According to PBE+U, SrCo3Ir4O12 [Im-3] has a largest on-site spin moment of 2.520 μ_B.
At the GGA-PBE level, Fe2AuGe2 [Pmma] shows a largest on-site spin moment of 2.120 μ_B.
Experimentally, unstrained CoAl2O4 (spinel, Fd-3m) has an ordered moment of 1.9 μB (for Co, 3 K, neutron powder diffraction). At the GGA-PBEsol level, cobalt aluminate spinel (in the CoNi2O4 lattice) shows a largest on-site spin moment of 2.318 μ_B.
According to PBE+U, Eu3Pd20As6 [Fm-3m] has a largest on-site spin moment of 6.730 μ_B.
At the PBE+U level, Co2InFeO5 [P63/mmc] shows a largest on-site spin moment of 4.300 μ_B.
At the WC level, EuAl2Si2 [P-3m1] ([0001] axis strained uniaxially by +1%) shows a largest on-site spin moment of 6.678 μ_B.
At the PBE+U level, Ba5V2SbO10 [Cm] shows a largest on-site spin moment of 1.820 μ_B.
At the GGA-PBE level, MnHgSSe [P3m1] (under 0.5 GPa pressure) shows a largest on-site spin moment of 4.795 μ_B.